DFT results

Q: What does PBE give for hexagonal NaNbS2 (P63/mmc, #194) (remark: without LO-TO splitting)?
A: The maximum zone-center phonon frequency (no LO-TO splitting) is 405 1/cm.

Q: What does PBE+D3(BJ) give for hexagonal potassium iodide (P63/mmc, #194) (remark: without LO-TO splitting)?
A: The maximum zone-center phonon frequency (no LO-TO splitting) is 145 1/cm.
In the lab, KI (Fm-3m) shows a highest zone-centre phonon of 101 cm⁻¹ (film, far-infrared transmission).

Task: estimate the PBEsol result for trigonal PbHgSeTe (P3m1, #156) (remark: without LO-TO splitting).
Answer: maximum zone-center phonon frequency (no LO-TO splitting) 145 1/cm

Task: estimate the optB88-vdW result for rock-salt LaAs (Fm-3m) (remark: without LO-TO splitting).
Answer: maximum zone-center phonon frequency (no LO-TO splitting) 130 1/cm

Q: What does LDA give for trigonal TaNbC (P-3m1, #164) (remark: without LO-TO splitting)?
A: The maximum zone-center phonon frequency (no LO-TO splitting) is 661 1/cm.

Task: estimate the PET-MAD-S 1.6 (machine-learned potential) result for WC-type tantalum arsenide (+3% biaxial strain in the (0001) plane, other dimensions held) (remark: without LO-TO splitting).
Answer: maximum zone-center phonon frequency (no LO-TO splitting) 234 1/cm
In the lab, unstrained TaAs (non-centrosymmetric body-centred tetragonal, I41md) shows a highest zone-centre phonon of 260.9 cm⁻¹ (single crystal, 300 K, polarized Raman scattering).

Task: estimate the r2SCAN result for sinoite (disilicon dinitride oxide) (-3% biaxial strain in the (010) plane) (remark: without LO-TO splitting).
Answer: maximum zone-center phonon frequency (no LO-TO splitting) 1118 1/cm

Task: estimate the r2SCAN result for MoPdSi (F-43m) (remark: without LO-TO splitting).
Answer: maximum zone-center phonon frequency (no LO-TO splitting) 243 1/cm